DFT results

GdPt$_{3}$, (111)-oriented film, about 9 Å thick, with Zr for the outermost Gd
functional: DFT (PBEsol)
work function: 5.21 eV

rock-salt lanthanum monophosphide, (001) facet, 12.1 Å film
functional: DFT (PBEsol)
work function: 3.51 eV

dhcp cobalt metal, (0001) facet, 4.0 Å film
functional: DFT (PBEsol)
work function: 5.17 eV
experiment: Co (hcp, P63/mmc): work function = 5.1 eV ((0001) face, 300 K, photoemission)

WMoC2 (Imm2), (100) surface, 7.3 Å film
functional: DFT (PBE)
work function: 4.44 eV